First-principles data

Calculations on Si₄C₃Ge (space group Amm2, orthorhombic) with PET-MAD-S 1.6 (machine-learned potential) yield a volume of 12.5 Å³ per atom.
Calculations on GaAlN2 (space group P3m1) with DFT (PBEsol) yield a volume of 10.9 Å³ per atom.
Calculations on Sn₂Ge₅Si (space group Pm, monoclinic) (+3% uniaxial strain along [100]) with PET-OMAD-S (machine-learned potential) yield a volume of 25.5 Å³ per atom.
Calculations on hexagonal tungsten silicide (-1.2% biaxial strain in the (0001) plane) with PET-OMat-S (machine-learned potential) yield a volume of 13.4 Å³ per atom. In experiments on unstrained WSi2 (I4/mmm), the volume is 13.48 Å³/atom (diffraction).
With rev-vdW-DF2, we obtain for Sn₄SSe₃ (space group Pm, monoclinic) a volume of 26.7 Å³ per atom.
Calculations on MoWSe₄ (space group P-6m2, hexagonal) (+2.4% biaxial strain in the (0001) plane) with r2SCAN+rVV10 yield a volume of 21.5 Å³ per atom.
Calculations on ScAgCs₂Cl₆ (space group P-3m1, trigonal) with PBE+U yield a volume of 31.9 Å³ per atom.
With SevenNet-l3i5 (machine-learned potential), we obtain for BiLa₄Sb (space group Cmcm, orthorhombic) a volume of 33.8 Å³ per atom.
Calculations on Ge₅SiN₈ (space group F-43m, cubic) with DFT-LDA yield a volume of 9.7 Å³ per atom.
With rev-vdW-DF2, we obtain for Si₆C₅Ge (space group P3m1, trigonal) a volume of 12.4 Å³ per atom.
With DFT (PBE), we obtain for PbPt2S2Te (space group P-4m2) (+0.8% biaxial strain in the (100) plane) a volume of 25.4 Å³ per atom.
Calculations on ScSrB₄C₄ (space group P4/m, tetragonal) (-1% uniaxial strain along [110]) with DFT (PBEsol) yield a volume of 10.2 Å³ per atom.
Calculations on Pd₂Pt₄GeSi₂ (space group Immm, orthorhombic) with DFT (PBE) yield a volume of 16.3 Å³ per atom.
Calculations on AgAu₄ (space group C2/m, monoclinic) with DFT (PBEsol) yield a volume of 16.9 Å³ per atom.
With rigid-ion Morse (force field), we obtain for GeSiO₄ (space group P6₃, hexagonal) (-1.5% biaxial strain in the (0001) plane) a volume of 18.4 Å³ per atom.
With SevenNet-l3i5 (machine-learned potential), we obtain for BCT-zinc monoxide a volume of 13.0 Å³ per atom. Experimentally, ZnO (P63mc) has a volume of 11.90 Å³/atom (293 K, diffraction).
With PET-OMAD-S (machine-learned potential), we obtain for ScLaSi (space group I4/mmm, tetragonal) a volume of 24.3 Å³ per atom.
With PET-MAD-S 1.6 (machine-learned potential), we obtain for Nb5N6 (space group P63/mcm) (-2% biaxial strain in the (11-20) plane) a volume of 10.8 Å³ per atom. Experimentally, unstrained Nb5N6 (P63/mcm) has a volume of 11.02 Å³/atom (diffraction).
Calculations on ZrCo6Si6 (space group P6/mmm) with BLYP yield a volume of 12.7 Å³ per atom.
With DFT-LDA, we obtain for hcp Ag (space group P63/mmc) (-2% biaxial strain in the (0001) plane) a volume of 15.7 Å³ per atom. Experiment gives unstrained Ag (P63/mmc) a volume of 17.81 Å³/atom (diffraction).
Calculations on NbTaP₄ (space group Cm, monoclinic) with PET-MAD-S 1.6 (machine-learned potential) yield a volume of 16.1 Å³ per atom.
With MACE-MPA-0+D3(BJ) (machine-learned potential), we obtain for Sc4Al3N7 (space group R-3m) (+1% biaxial strain in the (0001) plane) a volume of 10.1 Å³ per atom.
Calculations on HFeO₂ (space group Pmn2₁, orthorhombic) with DFT (PBEsol) yield a volume of 6.8 Å³ per atom. In the lab, HFeO2 (Cmc21) shows a volume of 9.32 Å³/atom (diffraction).
Calculations on MnVTa₂ (space group P2/m, monoclinic) (+1% biaxial strain in the (001) plane) with DFT (PBE) yield a volume of 15.4 Å³ per atom.